DFT results

Compound  Space group  Case  Functional  Remark  Result  experimental value
tetragonal Ca2NdAlO5 (calcium neodymium aluminum oxide)  P4mm  -  DFT-r2SCAN  -  cell volume per atom 12.4 A^3/atom  -
monoclinic K2 Si1 Te4 Tl2  C2/c  -  r²SCAN+rVV10  -  cell volume per atom 37.9 A^3/atom  -
rhombohedral Bi2 O3 Sr3 Te3  R3m  -  r²SCAN+rVV10  -  formation energy per atom -1.75 eV/atom  -
hexagonal Y-Rh-Al compound YRh4Al6  P-6m2  -  DFT-r2SCAN  -  solar-weighted absorptance of a planar surface 35 %; plasmonic quality factor −ε1/ε2 at 633 nm 0.29; 633 nm reflectivity 59 %; luminous transmittance in daylight (10 nm film) 28 %; reflectance difference between polarizations at 633 nm 14 points; imaginary part of the interband dielectric function averaged over 800–2500 nm 51.3  -
rhombohedral Ga2 Li1 O6 Sb1  R3  -  DFT-r2SCAN  -  me* 0.33 m0  -
tetragonal In1 P1 S4  I-4  -  DFT-r2SCAN  -  cell volume per atom 25.0 A^3/atom  volume = 23.87 Å³/atom (diffraction)
triclinic Cl7 Ge2 Li3  P1  -  DFT-PBEsol  -  net magnetization 0.00 μ_B/atom  -
orthorhombic Ba2BiAs2 (barium bismuth arsenide)  Immm  -  PBE+D3  -  ρ_calc 6.83 g/cm³; DOS at the Fermi level 0.39 per eV per atom  -
orthorhombic Al1 In1 S4 Si1  Fdd2  -  an independent-particle absorption spectrum (r²SCAN, shifted to HSE06's gap)  -  589 nm birefringence 0.085; n(589 nm) 2.42; calculated absorption onset relative to the band gap 0.63 eV  -
hexagonal MoOsB4 (molybdenum osmium boride)  P-6m2  -  DFT-r2SCAN  -  ρ_calc 9.90 g/cm³; cohesion energy 6.73 eV/atom; DOS at the Fermi level 0.28 per eV per atom  -
orthorhombic InCl (indium chloride)  Cmcm  -  rev-vdW-DF2  -  formation energy per atom -0.97 eV/atom  InCl (α): formation enthalpy = -186.19 kJ/mol (298 K)
cubic Ca-Mg-Pb compound CaMgPb2  Fm-3m  compare: mixture  DFT (LDA)  -  calculated Eg (LDA) 0.00 eV  -
monoclinic Bi1 C2 Na1 O6  C2/c  -  HSE06, of the electrons alone, at long wavelengths  -  optical birefringence 0.248; real part of the refractive index 1.753  -
tetragonal HgBr2 (mercury bromide)  I-42d  -  HSE06+D3  -  calculated Eg (direct) 2.63 eV; ρ_calc 6.24 g/cm³; energy relative to the most stable decomposition products 28 meV per atom  HgBr2 (Cmc21): band gap = 3.5 eV (end member of Hg(BrxI1-x)2); HgBr2 (orthorhombic, Cmc21): density = 6.053 g/cm³
BaPd2Al5  Immm  -  DFT-PBEsol  -  formation energy per atom -0.62 eV/atom  -
orthorhombic F1 H2 Li3  Immm  -  r²SCAN+rVV10  -  net magnetization 0.00 μ_B/atom  -
CuBe2GaS4  I-42m  -  DFT-r2SCAN  -  cell volume per atom 16.4 A^3/atom  -
YMg2Ni  Cmcm  -  DFT-r2SCAN  -  formation energy per atom -0.21 eV/atom  -
1T-NbTe2  P-3m1  -  r²SCAN+rVV10, from the optical spectrum  -  free-carrier plasma energy 3.69 eV  -
orthorhombic Be1 C2 N4 Zn1  C222  -  DFT-r2SCAN  without LO-TO splitting  ω_max(Γ) 2116 cm^-1  -
rhombohedral Li1 O8 S2 Sc1  R3  -  DFT-HSE06  -  calculated band gap 6.73 eV  -
monoclinic Bi4 Hg1 I2 S2  C2/m  -  r²SCAN+D4  -  ρ_calc 7.08 g/cm³  -
Li2Pb2O5  C2/m  -  DFT-r2SCAN  -  cell volume per atom 12.6 A^3/atom  -
RbReO4  I-42m  -  DFT-r2SCAN  -  electronic contribution to the dielectric constant 2.32; lowest optical phonon frequency at Γ 69 cm^-1; highest optical phonon frequency for q → 0 including the nonanalytic term 986 cm^-1  -